Calculated properties

* La2CdMoO6 in R-3, -1% biaxial strain in the (0001) plane: GGA-PBEsol net magnetic moment 0.20 μB per atom
* hexagonal ReS2Se2V in P-6m2, no. 187: rev-vdW-DF2 net magnetic moment 0.13 μB per atom
* rhombohedral AgCrSe2 in R3m, no. 160, collinear AFM, moments changing sign from one (10-10) plane to the next: DFT-LDA net magnetic moment 0.00 μB per atom [measured: AgCrSe2 (hexagonal delafossite-type, polar R3m): saturation moment per atom 0.7 μB (single crystal, in a saturating field, pulsed-field magnetization)]
* monoclinic EuO2Sr in P2/m, no. 10, +3.6% [001] uniaxial strain: DFT-LDA net magnetic moment 1.73 μB per atom
* orthorhombic Cr2HfN6Ta3 in Pmm2, no. 25: r²SCAN net magnetic moment 0.48 μB per atom
* MnSi in F-43m: GGA-PBEsol net magnetic moment 1.28 μB per atom [measured: MnSi (cubic B20, P213): saturation moment per atom 0.2 μB (single crystal, SQUID magnetometry)]
* rhombohedral Cr2Te3 in R-3, no. 148: HSE net magnetic moment 0.02 μB per atom [measured: CrTe1.5 (alloy, P-31c): saturation moment per atom 0.72 μB (5 K, magnetisation isotherm)]
* NiAs-type CrTe in P63/mmc, -1% uniaxial strain along [11-20]: WC net magnetic moment 1.97 μB per atom [measured: unstrained CrTe (P63/mmc): saturation moment per atom 1.065 μB (10 K, magnetisation against field)]
* rhombohedral BaHfO6Ti2 in R32, no. 155, using the BaSc2HfO6 cell parameters: GGA-PBEsol net magnetic moment 0.17 μB per atom
* tetragonal AlCu3FePd3 in P-4m2, no. 115: AM05 net magnetic moment 0.46 μB per atom
* L12 MnNi3 in Pm-3m: r2SCAN+rVV10 net magnetic moment 1.39 μB per atom [measured: saturation moment per atom 1.02 μB (Cu3Au type (L1_2))]
* tetragonal FMnSbSr in P4/nmm, no. 129, +3% [001] uniaxial strain: RPBE net magnetic moment 0.00 μB per atom
* FeCo2Pt in Pmm2, +2.4% uniaxial strain along [010], other dimensions held: LDA (VWN) net magnetic moment 1.55 μB per atom
* LiFePO4 in R-3, +1.5% biaxial strain in the (0001) plane: GGA-PBE (remark: not the ground state) net magnetic moment 0.00 μB per atom [measured: unstrained LiFePO4 (orthorhombic olivine, Pnma): saturation moment per atom 0.6286 μB (single crystal, in a saturating field, 5 K, pulsed-field magnetization)]
* monoclinic Fe3Ni2Pd in C2/m, no. 12, ε_biax = +2% in the (001) plane: DFT-LDA net magnetic moment 1.55 μB per atom
* hexagonal Fe3MnO7Si in P63, no. 173: r²SCAN net magnetic moment 0.00 μB per atom
* monoclinic CoNiPt2V4 in Pm, no. 6: DFT-LDA net magnetic moment 0.00 μB per atom
* CrGaS2Cl2 in Pmm2: rev-vdW-DF2 net magnetic moment 0.50 μB per atom
* rhombohedral Cr2Se3 in R-3, no. 148: r²SCAN net magnetic moment 0.00 μB per atom
* cubic MoTe2 in Pa-3, no. 205, at 1.5 GPa: rev-vdW-DF2 net magnetic moment 0.66 μB per atom
* orthorhombic BGaMnO4 in Ccc2, no. 37: PBE+U net magnetic moment 0.00 μB per atom
* CuRh2O4 in Fd-3m, at 6 GPa: PW91+U net magnetic moment 0.11 μB per atom
* monoclinic CCrNTi in Cm, no. 8, (001) plane strained biaxially by +3%, remaining dimensions unchanged: GGA-PBEsol net magnetic moment 0.00 μB per atom
* hexagonal Fe3Hf2Si in P63/mmc, no. 194: GGA-PBE net magnetic moment 0.67 μB per atom